DFT results

formula  space group  system  theory  theoretical band gap [eV]  measured
As2BiInSe2Te4  Pm  biaxially strained by +3% in the (001) plane  mTASK  0.52  -
BN4PSi  R3  -  HSE06 hybrid DFT  5.67  -
ordered GaSe0.5S0.5  Cm  under uniaxial strain of -3% in the [100] direction, other dimensions fixed  HSE06+D3  1.86  -
CaGa2  R-3m  -  AM05  0.00  -
RhC6N6H3  P-31m  +2.4% biaxial strain in the (0001) plane, other dimensions held  r2SCAN meta-GGA  5.41  -
Mo3Se6Te2Zr  P3m1  -  rev-vdW-DF2  0.00  -
C22H18B2  P21/c  P = 2 GPa  r2SCAN0  3.45  -
Sn3Ta2Te10  P-3m1  -  vdW-DF3-opt1  0.00  -
ordered Sn0.5Ge0.5Se0.5Te0.5  Pmmm  P = 2 GPa  HSE06 hybrid DFT  0.00  -
Ca2O6SZn  R-3  -  DD-RSH-CAM  5.31  -
F6Li2Sn  P-31m  -  r2SCAN0  8.97  -
Fe7Ge  Fm-3m  cell parameters taken from Ni7Ge  DFT (PBEsol)  0.00  -
CoGe  P6/mmm  -  HSEsol  0.00  CoGe (P213): band gap 0 eV (metallic, no gap)
I3TlZn  C2/m  -  HSE06 hybrid DFT  3.71  -
C3H3BrN2Se3  P21/m  -  HSE06+D3  2.27  -
LiLuS2  R-3m  biaxially strained by -1.5% in the (0001) plane  HSE06 hybrid DFT  2.88  -
Ir6TaW  P-6m2  -  BEEF-vdW  0.00  -
C4Ge4Si6SnTa  Amm2  -  optB86b-vdW  0.00  -
CoFe14Ni  I4/mmm  +2% biaxial strain parallel to (001), zero out-of-plane strain  r2SCAN meta-GGA  0.00  -
Cu2HgO4Si  Pmn21  -1.5% axial strain in the [010] direction  HSE06 hybrid DFT  0.24  -
AlGaPd2Sr  I-4m2  -  rSCAN  0.00  -
chalcopyrite AgInTe2  -  biaxially strained by +0.5% in the (100) plane  HSE06 hybrid DFT  0.98  unstrained AgInTe2 (chalcopyrite, I-42d): band gap 0.96 eV
cubic Br6K2Te  Fm-3m  -2% axial strain in the [001] direction  HSE06 hybrid DFT  2.53  unstrained Br6K2Te (P21/c): optical gap 2.17 eV (optical)
Mg6PtRh2  P-3m1  biaxially strained by -1% in the (0001) plane  DFT (PBEsol)  0.00  -